Simulation summary

HgSO4 (space group No. 31) / revPBE+D3 / lattice constant a: 6.621 Å / lattice constant b: 4.868 Å / lattice constant c: 4.927 Å [experiment: a = 6.581, b = 4.785, c = 4.821 Å (diffraction, on the paper's own axes)]